Simulation summary

Ga2TeSe (space group R3m) was studied in optB88-vdW (remark: doubtful: it includes the strain energy of another functional's geometry), where its formation enthalpy equals -0.45 eV/atom.
Within GGA-PBEsol, Ge1 Mg1 Mn6 Sn5 (space group P6mm, no. 183) is found to have a formation enthalpy of -0.03 eV/atom.
Cr1 Mo1 S2 Se2 (space group P3m1, no. 156) was studied in PBE+D3(BJ), where its formation enthalpy equals -0.72 eV/atom.
Li1 Mg7 (space group P-6m2, no. 187) was studied in GGA-PBEsol, where its formation enthalpy equals -0.02 eV/atom.
Within PET-OMat-S (machine-learned potential), CsRbLa2Si8 (space group C2) is found to have a formation enthalpy of -0.12 eV/atom.
HfTiGe2 (space group Pmma) was studied in MACE-MPA-0 (machine-learned potential) (remark: doubtful), where its formation enthalpy equals -0.44 eV/atom.
Within GGA-PBE, Cu3AgBr4 (space group P-43m) is found to have a formation enthalpy of -0.34 eV/atom.
As2 O6 Pb1 (space group P-31m, no. 162) was studied in MS2 (remark: doubtful: it includes the strain energy of another functional's geometry), where its formation enthalpy equals -1.28 eV/atom.
Within rVV10, 3R-MoSe2 (remark: doubtful: it includes the strain energy of another functional's geometry) is found to have a formation enthalpy of -0.55 eV/atom. Measurements on MoSe2 (P63/mmc) find a formation enthalpy of -234.2 kJ/mol (powder, 298.15 K, fluorine-combustion calorimetry).
Within r2SCAN+D3(BJ), normal spinel Mg2SnO4 (space group Fd-3m, no. 227) (remark: doubtful: it includes the strain energy of another functional's geometry) is found to have a formation enthalpy of -2.53 eV/atom.
Within GGA-PBE, MoPt2-type VPt2 is found to have a formation enthalpy of -0.54 eV/atom. Measurements on VPt2 (Immm) find a formation enthalpy of -111.6 kJ/mol (direct synthesis calorimetry at 1473 K).
2H-VS2 (space group P63/mmc) was studied in LDA (remark: doubtful: it includes the strain energy of another functional's geometry), where its formation enthalpy equals -1.05 eV/atom.
Si4 Ti1 W1 (space group F222, no. 22) was studied in LDA, where its formation enthalpy equals -0.52 eV/atom.
Cd1 Li2 O4 Si1 (space group C222_1, no. 20) was studied in GGA-PBE, where its formation enthalpy equals -2.18 eV/atom.
Within MACE-MPA-0 (machine-learned potential), CoPt2Ni (space group Pmmm) is found to have a formation enthalpy of -0.10 eV/atom.
Within GGA-PBEsol, Ba1 O4 Sr1 Ti1 (space group I4mm, no. 107) is found to have a formation enthalpy of -3.12 eV/atom. In the lab, Ba1 O4 Sr1 Ti1 (phase not stated) shows a formation enthalpy of -2276.1 kJ/mol.
Within PW91, Au2Cu (space group P-3m1) is found to have a formation enthalpy of 0.02 eV/atom.
Ag9 Au1 In2 (space group Cmmm, no. 65) was studied in rSCAN (remark: doubtful: it includes the strain energy of another functional's geometry), where its formation enthalpy equals -0.05 eV/atom.
Within MACE-MPA-0 (machine-learned potential), Mo3TlTe3 (space group P63/m) is found to have a formation enthalpy of -0.31 eV/atom.
A sheet of GaTe was studied in LDA (remark: doubtful: it includes the strain energy of another functional's geometry), where its formation enthalpy equals -0.26 eV/atom.
chalcopyrite CuAlSe2 (space group I-42d, no. 122) was studied in GGA-PBEsol, where its formation enthalpy equals -0.61 eV/atom.
ordered Hf0.5Zr0.5Al3 (space group Cmcm, no. 63) was studied in LAK (remark: doubtful: it includes the strain energy of another functional's geometry), where its formation enthalpy equals -0.47 eV/atom.
AlNbO4 (space group Cmc21) was studied in LDA (remark: doubtful: it includes the strain energy of another functional's geometry), where its formation enthalpy equals -3.10 eV/atom.
Within PBE+D3(BJ), alpha-Si3N4 (space group P31c) (remark: doubtful: it includes the strain energy of another functional's geometry) is found to have a formation enthalpy of -1.21 eV/atom. Experimentally, it has a formation enthalpy of -828.9 kJ/mol (α).
Bi1 O7 Sb1 Sn2 (space group Imma, no. 74) was studied in SevenNet-0 (machine-learned potential), where its formation enthalpy equals -1.47 eV/atom.
Within TPSS, Au1 Pd1 Sn8 (space group C222, no. 21) (remark: doubtful: it includes the strain energy of another functional's geometry) is found to have a formation enthalpy of -0.21 eV/atom.
Within WC, Ca1 Hf1 S3 (space group R32, no. 155) is found to have a formation enthalpy of -1.77 eV/atom.
C3 Ge1 Si3 Sn1 (space group Cm, no. 8) was studied in PET-OMAD-S (machine-learned potential), where its formation enthalpy equals 0.27 eV/atom.
Al2InGa2P3As2 (space group Cm) was studied in PBE+D3(BJ) (remark: doubtful: it includes the strain energy of another functional's geometry), where its formation enthalpy equals -0.36 eV/atom.
Within PET-OMat-S+D3(BJ) (machine-learned potential), Si2CN4 (space group Aea2) is found to have a formation enthalpy of -0.79 eV/atom.
Within GGA-PBEsol, AgTe3 (space group Im-3m) is found to have a formation enthalpy of 0.00 eV/atom.
Bi1 S3 Sb1 (space group Cm, no. 8) was studied in PBE+D3(BJ), where its formation enthalpy equals -0.39 eV/atom.